At the r2SCAN+D4 level, kyawthuite (bismuth antimonate) (C2/c) shows a lattice constant a of 12.020 Å, a lattice constant b of 4.905 Å, a lattice constant c of 5.472 Å and a cell angle β of 105.49 degrees. When it is measured, b = 4.889 Å (powder XRD, on the paper's own axes). According to AM05, calcium iridate (Cmcm) has a bulk modulus of 170 GPa. As measured, it has a bulk modulus of 181 GPa (single crystal, single-crystal compression to 8 GPa).